Simulation summary

MgSi₂B₁₂ (Pnma, no. 62), mobile holes (h⁺) by r²SCAN with spin–orbit coupling -> Seebeck coefficient at 600 K (doping 1e+18 per cm³) 700 μV/K, Seebeck coefficient at 600 K (doping 1e+19 per cm³) 501 μV/K, Seebeck coefficient at 600 K (doping 1e+20 per cm³) 303 μV/K, Seebeck coefficient at 600 K (doping 1e+21 per cm³) 110 μV/K
Ba₅Zn₂(BO₃)₄F₂ (C2/c, no. 15) by r²SCAN -> static dielectric constant 10.5
NaLaTiO4 (P4/nmm), holes by r²SCAN with spin–orbit coupling (remark: The holes are so heavy that they may hop rather than move in bands, which the calculation assumes) -> Seebeck coefficient at 600 K (doping 1e+18 per cm³) 855 μV/K, Seebeck coefficient at 600 K (doping 1e+19 per cm³) 657 μV/K, Seebeck coefficient at 600 K (doping 1e+20 per cm³) 458 μV/K, Seebeck coefficient at 600 K (doping 1e+21 per cm³) 259 μV/K
HfTi₂Ni₄As₄ (Pm, no. 6) by r²SCAN with spin–orbit coupling (remark: The undoped crystal's own electrons and holes change the coefficient by 10 μV/K or more up to 10²⁰ per cm³ at 300 K, up to 10²¹ at 600 K and up to 10²¹ at 900 K, and the second set's often at heavier doping and lower temperature too. Those values, of which some even have their sign reversed, hang on the overlap, and on giving electrons and holes the same relaxation time. r2SCAN can close a real gap. HSE06 gives these bands no gap) -> undoped Seebeck coefficient (best conducting, 300 K) 30 μV/K, undoped Seebeck coefficient (best conducting, 600 K) 44 μV/K, undoped Seebeck coefficient (best conducting, 900 K) 44 μV/K, undoped Seebeck coefficient (second, 300 K) -45 μV/K, undoped Seebeck coefficient (second, 600 K) -68 μV/K, undoped Seebeck coefficient (second, 900 K) -69 μV/K
Zn₂Ta₂O₇ (C2/m, no. 12) by r²SCAN -> formation energy -2.48 eV/atom
Ba₂LuInSe₅ (Cmc2₁, no. 36), at 300 K by r²SCAN+rVV10 -> median free path (heat carriers) 23 nm, median speed (heat carriers) 1.6 km/s, median lifetime (heat carriers) 14 ps
Ge₂Sb₂Te₅ (Cm, no. 8) by HSE06 with spin–orbit coupling -> undoped conductivity over relaxation time (300 K) 11 ×10¹⁸ per Ω m s, undoped conductivity over relaxation time (600 K) 18 ×10¹⁸ per Ω m s, undoped conductivity over relaxation time (900 K) 27 ×10¹⁸ per Ω m s
double perovskite Sr₂CuWO₆ by r²SCAN -> highest phonon frequency 842 cm-1, mean phonon frequency 312 cm-1, Debye temperature of the mean phonon frequency 599 K, widest phonon gap 67 cm-1, zero point energy 58.1 meV/atom, isochoric specific heat at 298 K 0.387 J/(g K); vs experiment: Debye temperature = 361 K (polycrystal, calorimetric, T^3 term of the heat capacity below 10 K)
C14H26N2O12Zn (P-1), electrons by HSE06 with spin–orbit coupling (remark: The electrons are so heavy that they may hop rather than move in bands, which the calculation assumes) -> Seebeck coefficient at 900 K (doping 1e+18 per cm³) -733 μV/K, Seebeck coefficient at 900 K (doping 1e+19 per cm³) -534 μV/K, Seebeck coefficient at 900 K (doping 1e+20 per cm³) -334 μV/K, Seebeck coefficient at 900 K (doping 1e+21 per cm³) -118 μV/K
B3 BeSe, mobile holes (h⁺) by PBEsol on HSE06 bands with spin–orbit coupling -> highest phonon energy 74 meV
wollastonite-type CaGeO₃, at 300 K by r²SCAN -> frequency below which heat is carried (50%) 46 cm-1, frequency below which heat is carried (90%) 157 cm-1
Sr2MnSi2O7 (P-421m) by r²SCAN+U and HSE06 -> electronic permittivity 2.75, ionic permittivity 6.06, refractive index 1.66, birefringence 0.019, reflectance below the gap 0.061, electronic polarisability 15.0 Å³ per formula unit
CaAgTeF (P4/nmm, no. 129) by r²SCAN -> highest phonon frequency 385 cm-1, highest longitudinal phonon frequency at gamma 385 cm-1, mean phonon frequency 143 cm-1, Debye temperature of the mean phonon frequency 275 K, widest phonon gap 0 cm-1, zero point energy 26.7 meV/atom
K₃SbS₄ (I4̄3m, no. 217) by r²SCAN+rVV10 and r²SCAN -> strongest infrared line 207 cm-1, strongest infrared line's intensity 752 km/mol, total infrared intensity 1525 km/mol, highest polar longitudinal frequency 378 cm-1
Yb₄OCl₆ (P6₃mc, no. 186) by r²SCAN -> mean on site force constant (Yb) 90 N/m, mean on site force constant (O) 151 N/m, mean on site force constant (Cl) 60 N/m
Sr6CdZr(BO3)6 (R-3), at 300 K by r²SCAN -> frequency below which heat is carried in 100 nm grains (50%) 51 cm-1, frequency below which heat is carried in 100 nm grains (90%) 191 cm-1
CaPtTeO₆ (P312, no. 149), at 300 K by r²SCAN -> cubic forces at classical thermal displacements percent of harmonic 13, four phonon percent of heat carrying phonons scattering 4, tunnelling percent of conductivity 1
Ag₃Co(CN)₆ (P3̄1m, no. 162), mobile holes (h⁺) by r²SCAN with spin–orbit coupling -> Seebeck coefficient at 300 K (doping 1e+18 per cm³) 623 μV/K, Seebeck coefficient at 300 K (doping 1e+19 per cm³) 426 μV/K, Seebeck coefficient at 300 K (doping 1e+20 per cm³) 245 μV/K, Seebeck coefficient at 300 K (doping 1e+21 per cm³) 106 μV/K
Sc2Te3 (Fddd), at 300 K by r²SCAN+rVV10 -> median free path (heat carriers) 72 nm, median speed (heat carriers) 1.9 km/s, median lifetime (heat carriers) 34 ps
Ca₂Pd₃O₈ (R3̄m, no. 166) by r²SCAN -> isochoric specific heat at 298 K 0.456 J/(g K)
Na₃Sc(BO₃)₂ (P2₁/c, no. 14) by r²SCAN (remark: without LO-TO splitting) -> highest zone-center phonon frequency 1396 cm-1
calcium ferrite-type CaAl2O4 (Pnma), at 600 K by r²SCAN -> lattice thermal conductivity within one 100 nm grain (a) 4.5 W/(m K), lattice thermal conductivity within one 100 nm grain (b) 9.6 W/(m K), lattice thermal conductivity within one 100 nm grain (c) 4.3 W/(m K)
CH10AlFN2O6P2 (Cmcm) by r²SCAN+rVV10 -> isochoric specific heat at 298 K 1.03 J/(g K)
Mg₄B₆O₁₂S (I4̄3m, no. 217) by r²SCAN -> highest phonon frequency 1169 cm-1, highest longitudinal phonon frequency at gamma 1157 cm-1, mean phonon frequency 594 cm-1, Debye temperature of the mean phonon frequency 1139 K, widest phonon gap 0 cm-1, zero point energy 110.5 meV/atom